First-principles data

Task: estimate the r2SCAN result for Cu2Si2Y in I4/mmm.
Answer: unit-cell parameter a 3.961 Å, lattice parameter c 9.928 Å, density ρ 5.803 g/cm3 and mean nearest-neighbor separation 2.496 Å

Q: What does LDA give for Al2CaGeO8Si in P3 (remark: doubtful)?
A: The hole eff. mass (directional harmonic avg.) is 5.418 m_e.

When MnO3Si (P-1) is measured, the volume is 11.60 Å³/atom (diffraction).
Q: What does rVV10 give for MnO3Si in Pmma (remark: not the ground state)?
A: The cell volume per atom is 12.2 A^3/atom.

Task: estimate the PBEsol result for In4AlPAs4 in R3m (-1% uniaxial strain along [11-20]).
Answer: E(ε) − E(0) 0.677 meV atom⁻¹ and uniaxial tensile stress (negative in compression) -0.821 GPa

Q: What does MACE-MPA-0+D3(BJ) (machine-learned potential) give for BeTe in F-43m (shear strain of +2.25% between the [110] and [001] directions)?
A: The lowest q = 0 optical phonon frequency ν_opt (minus sign if imaginary) is 479.5 cm⁻¹.

Q: What does r2SCAN give for D03-ordered AlFe3 (+3.6% (111) biaxial strain, out-of-plane dimension fixed)?
A: The lowest q = 0 optical phonon frequency ν_opt (minus sign if imaginary) is 166.0 cm⁻¹.

Measurements on HfO2 (P21/c) at ambient pressure find a highest zone-centre phonon of 773 cm⁻¹ (Raman scattering).
Q: What does r2SCAN give for tetragonal HfO2 (under 7.5 GPa) (remark: without LO-TO splitting)?
A: The ω_max(Γ) is 707 cm⁻¹.

Q: What does PBEsol give for Cd2MgO4Zn in Pmm2?
A: The G_Hill is 26.63 GPa, the VRH Young's modulus is 74.25 GPa, the VRH Poisson's ratio is 0.394, the speed of sound (longitudinal, polycrystalline) is 5.177 km/s and the polycrystalline shear wave velocity is 2.163 km/s.